ZrPdNiSn [F-43m] by PBEsol+DMFT -> theoretical bandgap 0.00 eV
B2 NiMn [Pm-3m], +1.6% uniaxial strain along [110], other dimensions held by HSE06 -> theoretical bandgap 0.00 eV; vs experimental value: unstrained NiMn (L1_0, P4/mmm): band gap 0 eV (a metal, no gap)
Al3PSb2 [P3m1], +1.6% uniaxial strain along [0001], other dimensions held by LC-ωPBE -> theoretical bandgap 5.41 eV
Hf2PtSe3Te3 [Cm], -3% uniaxial strain along [010] by LDA (remark: doubtful: the gap is so narrow that the bands may be crossed or inverted) -> theoretical bandgap 0.02 eV
Hf3SiO8 [P-43m], on the lattice of Hf3GeO8 by mBJ -> theoretical bandgap 5.98 eV
BaCaMo4O8 [Amm2] by HSE06 -> theoretical bandgap 0.00 eV
Sc3Mo [Immm] by HSE06 -> theoretical bandgap 0.00 eV
ScAl4N5 [I-4m2] by r²SCANh -> theoretical bandgap 3.77 eV; vs experimental value: Al0.8Sc0.2N (alloy, P63mc): band gap 5.0 eV (film, absorption edge from spectroscopic ellipsometry)
CdHg3Te4 [R3m], at 1 GPa by HSE06 -> theoretical bandgap 0.27 eV
RuIr2 [P-3m1] by HSE06 -> theoretical bandgap 0.00 eV
Cu4Ni2Sn3Sb3 [R32], +3% biaxial strain in the (11-20) plane by HSE06 -> theoretical bandgap 0.00 eV
Sn3SSe2Te3 [P3m1], on the lattice of Pt3SSe2Te3 by r²SCAN+rVV10 -> theoretical bandgap 0.00 eV
CsAgF5 [C2/m], on the lattice of FrAgF5 by HSE06 -> theoretical bandgap 0.00 eV
Ga5Sb3Se3 [Pmm2], on the lattice of Al5Sb3Se3 by r²SCAN -> theoretical bandgap 0.43 eV
CaZnAl4 [F-43m] by PBEsol -> theoretical bandgap 0.00 eV
KYO2 [P63/mmc] by HSE06 -> theoretical bandgap 5.67 eV